formula & space group & functional & remark & E_f [eV per atom] & experiment \\
\hline
KTcSe₄ & #88 & LAK & doubtful: it includes the strain energy of another functional's geometry & -0.47 & - \\
LaNi2Si2 & I4/mmm & r²SCAN & - & -0.78 & - \\
LaGa₂ & #191 & GGA-PBE & - & -0.71 & formation enthalpy -207.6 kJ/mol (298 K, direct synthesis calorimetry) \\
ScAg2Ga & Fm-3m & GGA-PBEsol & - & -0.34 & - \\